{"formula": "Pt4PdNi3Si8", "sg": "Pm, monoclinic", "case": "under biaxial strain of -1.6% in the (001) plane", "xc": "DFT-PBE", "calculated energy gap [eV]": 0.00}
{"formula": "TaSi7C4Ge4", "sg": "P3m1, trigonal", "xc": "DFT-PBEsol", "E_form [eV atom⁻¹]": 0.24}
{"formula": "LaScO3 (lanthanum scandate)", "sg": "C2/m, monoclinic", "case": "at 9 GPa", "xc": "DFT-PBE", "remark": "doubtful", "mh* (harmonic average over directions) [m_e]": 2.507}
{"formula": "Ni2PClBr2", "case": "sheet, +1.5% uniaxial strain in its plane, at right angles to a shortest lattice vector", "xc": "RPBE", "magnetic moment per atom [μB per atom]": 0.18}
{"formula": "ReSeTe", "sg": "P3m1", "xc": "PBE+D3(BJ)", "density of states N(E) averaged over approximately EF ± 0.4 eV [states/eV per atom]": 0.782, "spin polarization P close to the Fermi level [%]": 4.53, "maximum spin magnetic moment on a single atom [μ_B]": 0.365}
{"formula": "BaMnSb2", "sg": "I4/mmm, tetragonal", "xc": "PET-OMat-S (machine-learned potential)", "mean atomic volume [Å³ per atom]": 30.5, "measured": "volume 31.22 Å³/atom (diffraction)"}
{"formula": "GeSi7", "sg": "R3", "case": "+3.38% shear strain between [1-100] and [0001]", "xc": "DFT (LDA)", "density of states N(E) averaged over approximately EF ± 0.2 eV [states/eV per atom]": 0.113, "energy difference ΔE with respect to the unstrained lattice [meV per atom]": 4.327, "stress in shear [GPa]": 2.259}
{"formula": "wurtzite aluminum nitride", "sg": "P63mc, hexagonal", "xc": "DFT-r2SCAN", "me* [m_e]": 0.31}